Formula	Symmetry	Functional	Result	measured
CaBi2O5	Pbca	r2SCAN	electronic permittivity 5.03; ionic permittivity 11.8; refractive index 2.24; birefringence 0.109; reflectance below the gap 0.147; electronic polarisability 16.8 Å³ per formula unit	-
wurtz-kesterite Ag2FeSiS4	-	r²SCAN and HSE06	electronic permittivity 5.75; ionic permittivity 2.43; refractive index 2.40; birefringence 0.086; reflectance below the gap 0.169; electronic polarisability 24.4 Å³ per formula unit	-
Na2ZnSn2S6	Fdd2	HSE06	electronic permittivity 4.39; refractive index 2.10; birefringence 0.112; reflectance below the gap 0.125; electronic polarisability 35.0 Å³ per formula unit	-
Ag2ScAlTe4	I-4	HSE06	electronic permittivity 7.03; refractive index 2.65; birefringence 0.002; reflectance below the gap 0.205; electronic polarisability 40.6 Å³ per formula unit	-
CaLaCrTiO6	Pc	HSE06	electronic permittivity 4.95; refractive index 2.23; birefringence 0.009; reflectance below the gap 0.144; electronic polarisability 15.6 Å³ per formula unit	-
FeAsO4	Imma	HSE06	electronic permittivity 3.57; refractive index 1.89; birefringence 0.117; reflectance below the gap 0.095; electronic polarisability 8.83 Å³ per formula unit	-
Cu4Ge3SiO12	Pmm2	r²SCAN+rVV10 and HSE06	electronic permittivity 3.37; ionic permittivity 3.12; refractive index 1.84; birefringence 0.141; reflectance below the gap 0.087; electronic polarisability 24.4 Å³ per formula unit	-
GaMoF6	R-3	r²SCAN+U and HSE06	electronic permittivity 2.37; ionic permittivity 2.85; refractive index 1.54; birefringence 0.016; reflectance below the gap 0.045; electronic polarisability 7.62 Å³ per formula unit	-
wolframite-type magnesium molybdate	-	HSE06	electronic permittivity 4.24; refractive index 2.06; birefringence 0.231; reflectance below the gap 0.120; electronic polarisability 8.10 Å³ per formula unit	MgMoO4 (C2/m): refractive index = 1.82 (powder, at 589 nm, least principal value, grain immersion in white light)
RbSmS2	R-3m	HSE06	electronic permittivity 4.39; refractive index 2.09; birefringence 0.214; reflectance below the gap 0.125; electronic polarisability 14.3 Å³ per formula unit	-
CsRb2SiF7	P4/mbm	HSE06	electronic permittivity 2.04; refractive index 1.43; birefringence 0.010; reflectance below the gap 0.031; electronic polarisability 11.6 Å³ per formula unit	-
Cu6TaVS8	P-4m2	HSE06	electronic permittivity 5.58; refractive index 2.36; birefringence 0.003; reflectance below the gap 0.164; electronic polarisability 46.3 Å³ per formula unit	-